DFT results

[r²SCAN] tetragonal ReKCl4F2 (space group I4/mmm, #139): mass density = 2.526 g/cm^3, average nearest-neighbor distance ⟨dNN⟩ = 2.189 Å, lattice parameter along the a axis = 7.726 Å, lattice parameter c = 8.922 Å, mean nearest-neighbor distance dNN(F) = 1.908 Å, mean nearest-neighbor distance dNN(Cl) = 2.309 Å
[PBEsol] hexagonal In3Ag2RhLa3 (space group P-62m, #189): N(E) within ~0.2 eV of EF = 0.933 states/eV per atom, Hill shear modulus = 24.73 GPa, polycrystalline Young's modulus (Hill) = 66.63 GPa, c11 = 96.67 GPa, c12 = 49.23 GPa, c13 = 66.91 GPa
[r²SCAN] tetragonal Ni3Mn (space group I4/mmm, #139) (remark: not the ground state; doubtful: two programs disagree under PBEsol): DOS spin polarization near EF = -55.36 %
[PBEsol] hexagonal AgBaSb (space group P6_3/mmc, #194), Ag-site Ni, 1-in-8 replacement: substitution energy = 0.7 eV
[r²SCAN] tetragonal ZnRh3Hf4 (space group I4/mmm, #139): V/N = 18 Å^3/atom
[rev-vdW-DF2] CaYAuSn (space group F-43m), Zr substituting for Ca, 12.5% Zr: N(E) within ~0.4 eV of EF = 0.461 states/eV per atom
[r²SCAN] tetragonal Ta5Ba2O9 (space group P4/mmm, #123), neutral missing Ba atom, 32-atom cell, μi = μi(pure element): formation energy E_f = 3.1 eV
[HSE06] trigonal ZnLi2Si (space group P-3m1, #164), Zn-site Ga, 1-in-18 replacement: N(E) within ~0.4 eV of EF = 0.060 states/eV per atom
[r²SCAN] HMnCl3 (space group P-1), sheet, 1 layer (remark: not the ground state): net spin moment = 1.0 Bohr magnetons per atom
[HSE06] Ni2Zr3Ge4 (space group C2/m): calculated bandgap = 0.0 eV
[SG4] tetragonal Rh12ZrHfSc2 (space group I4/mmm, #139): N(E) within ~0.4 eV of EF = 0.978 states/eV per atom
[PBEsol] orthorhombic Bi2BaO6 (space group Fddd, #70), (010) slab, 6.1-Å-thick slab: electron affinity = 5.0 eV
[r²SCAN+rVV10] tetragonal Mo2WO6 (space group P4_2/mnm, #136): N(E) within ~0.4 eV of EF = 0.344 states/eV per atom
[DD-RSH-CAM] BaS3 (space group P21212): calculated largest gap near EF = 2.464 eV, calculated gap between the highest occupied and lowest unoccupied levels = 2.464 eV [lab value: BaS3 (P-421m): optical gap = 2.6 eV (give or take 0.1, at room temperature, from a Tauc plot of transmittance, on a polycrystalline film)]
[AM05] 24R-SiC, Si-site Re (site 6 of 8), 12.5% Re substitution (remark: doubtful: the moment doesn't fit the electron count, so bands are partly filled on this k-mesh): M_tot per cell = 0.654 μ_B, maximum atom-resolved spin moment = 0.396 μ_B
[PBEsol] tetragonal FeCu3S4 (space group I-42m, #121), Fe-site Ga, 1-in-4 replacement: N(E) within ~0.4 eV of EF = 0.609 states/eV per atom, DOS spin polarization near EF = 14.66 %, M_tot per cell = 6.904 μ_B, maximum atom-resolved spin moment = 2.269 μ_B
[HSE06] Ca3Mg4Y2 (space group P-3m1): N(E) within ~0.2 eV of EF = 0.683 states/eV per atom
[LDA] rhombohedral ZnCdO2 (space group R3m, #160), O-site N (next to 3 Cd and 1 Zn), 1-in-16 replacement (remark: doubtful: it includes the strain energy of another functional's geometry): substitution energy = 4.3 eV
[PBEsol] rhombohedral Cu4ScP2 (space group R-3m, #166): V/N = 13 Å^3/atom
[WC] Sr2SbBr, film with its surfaces parallel to the (001) planes, parent-cubic {100} orientation, thickness of about 10 Å, with replacement of the outermost antimony by arsenic: valence band maximum below the vacuum level = 3.5 eV
[optPBE-vdW] orthorhombic AgScSe2 (space group P2_12_12_1, #19), (010) slab, 9.8-Å-thick slab: electron affinity = 4.6 eV
[optB88-vdW] Pd4AuIn3 (space group P4/mmm), neutral Au-on-In antisite (site 2 of 3), 32-atom cell: N(E) within ~0.4 eV of EF = 0.360 states/eV per atom
[r²SCAN] cubic RuH (space group Fm-3m, #225), Ru-site Ti, 1-in-16 replacement: substitution energy = -2.6 eV
[PBEsol0] rhombohedral CuLaS2 (space group R-3m, #166): optical transition energy (median) = 7.333 eV
[vdW-DF-cx] tetragonal W3Nb2Ta (space group P4/mmm, #123), (101) slab, 12.2-Å-thick slab: calculated bandgap = 0.0 eV
[PBEsol] orthorhombic SnMnAgSe4 (space group Imma, #74): N(E) within ~0.4 eV of EF = 0.388 states/eV per atom, DOS spin polarization near EF = -12.08 %, maximum atom-resolved spin moment = 2.824 μ_B
[PBEsol] Y4CSn2 (space group I4/mmm): lowest zone-centre optic mode frequency (negative when imaginary) = 84.29 cm⁻¹
[HISS] orthorhombic Pb3O4 (space group Pbam, #55), Pb-site Ca (site 2 of 2), 1-in-12 replacement: calculated largest gap near EF = 2.632 eV, calculated gap between the highest occupied and lowest unoccupied levels = 2.632 eV [lab value: undoped Pb3O4 (red lead, P42/mbc): band gap = 2.25 eV]
[optB88-vdW] rock-salt GaN (space group Fm-3m, #225), (110) slab, 10.5-Å-thick slab (remark: doubtful: it includes the strain energy of another functional's geometry): surface energy = 1.8 J/m²
[r²SCAN] monoclinic AlGa2B5N8 (space group Pm, #6), neutral missing N atom (site 5 of 8), 32-atom cell, μi = μi(pure element): formation energy E_f = 6.5 eV
[HSE03] RuWO5 (space group Pmma), (100) surface, 3.8 Å film (remark: doubtful: it includes the strain energy of another functional's geometry): surface energy = 0.7 J/m²
[rev-vdW-DF2] tetragonal CaMgTe2Mo2O12 (space group P-4, #81): V/N = 14 Å^3/atom